Simulation summary

Calculations on LiBaP (P-62m) (+2.4% biaxial strain in the (0001) plane, other dimensions held) with PBE+D3(BJ) yield an E$_{strained}$ − E$_{unstrained}$ of 7.281 meV per atom and an average in-plane stress (tensile positive) of 1.808 GPa.
With DFT (PBE), we obtain for rhombohedral Ag$_{4}$SrCTe (R3m) an average volume per atom of 21.5 Å3/atom.
With CHGNet 0.3.0 (machine-learned potential), we obtain for rhombohedral NiCo$_{3}$Si$_{4}$ (R3) (under an applied pressure of 6 GPa) an average volume per atom of 10.7 Å3/atom.
Calculations on GeSi4C5 (R3m) (at 6 GPa) with rev-vdW-DF2 yield an average volume per atom of 10.4 Å3/atom.
Calculations on a sheet of MoSnS2Se2 with DFT (PBEsol) yield an avg. NN distance r$_{NN}$ of 2.469 Å, a height difference Δz between the highest and lowest atoms of 3.132 Å, a cell length a of 3.458 Å, a b-axis length of 6.588 Å and a mean Mo-site bond distance (CN = 6) of 2.494 Å.
Calculations on cubic SrI$_{2}$ (Fm$\bar{3}$m) (-1.5% biaxial strain parallel to (001)) with DFT (PBEsol) yield a theoretical smallest valence-to-conduction band gap at the same k-point of 2.966 eV.
Calculations on tetragonal NbScSr$_{2}$O$_{6}$ (I4/m) (+3% [100] uniaxial strain) with r2SCAN meta-GGA yield a theoretical smallest valence-to-conduction band gap at the same k-point of 3.394 eV.
With SevenNet-l3i5 (machine-learned potential), we obtain for orthorhombic HgMg$_{2}$O$_{3}$ (Immm) a polycrystalline shear modulus in the Voigt-Reuss-Hill approximation of 43.78 GPa and an E$_{Hill}$ of 119.3 GPa.
With DFT (PBEsol), we obtain for orthorhombic Cs$_{2}$S$_{3}$ (Cmc2$_{1}$) (-2% biaxial strain parallel to (010)) an average volume per atom of 32.3 Å3/atom. In experiments on unstrained Cs2S3 (Cmc21), the volume is 34.21 Å³/atom (diffraction).
Calculations on trigonal Cd$_{3}$S$_{2}$Se (P3m1) with PET-OMat-S (machine-learned potential) yield a heat of formation of -0.63 eV atom⁻¹.
With HSE06@PBE, we obtain for Ga2AlP3 (I-4m2) (on the lattice of Ga2AlAs3) a theoretical band gap of 2.00 eV.
With revPBE, we obtain for Au3PdSn4 (P-3m1) a lowest zone-center optical phonon frequency (negative if imaginary) of 37.03 1/cm.